[PET-OMat-S (machine-learned potential)] SiC (P63/mmc): ΔE relative to the ZB phase = 791.1 meV per atom
[PW91] V3Sb (Pm-3n), on the lattice of Nb3Sb: calculated band gap = 0.00 eV; vs experiment: unstrained V3Sb (A15, Pm-3n): band gap 0 eV (a metal, no gap)
[DFT (PBEsol)] magnesium arsenide (C2/m, No. 12): bulk modulus B = 57 GPa
[PBEsol+D3(BJ)] AlGaP2 (P-4m2): ΔE_mix vs. F-43m GaP and F-43m AlP = 3.801 meV per atom
[DFT (LDA)] cadmium metaarsenate (P-31m, No. 162), +1.5% uniaxial strain parallel to [0001]: average volume per atom = 11.0 Å^3/atom; vs experiment: unstrained CdAs2O6 (P-31m): volume 10.91 Å³/atom (293 K, diffraction)
[DFT (LDA)] sodium zinc antimonide (P4/nmm, No. 129), -2% biaxial strain parallel to (001) (remark: doubtful): mean density of states in a window of roughly ±0.2 eV centred on EF = 0.064 states/eV per atom
[DFT (r2SCAN)] zinc-blende BP (F-43m): average volume per atom = 11.6 Å^3/atom; vs experiment: volume 11.68 Å³/atom (diffraction)
[revPBE] CuScS2 (P3m1, No. 156): ΔEf = -1.24 eV/atom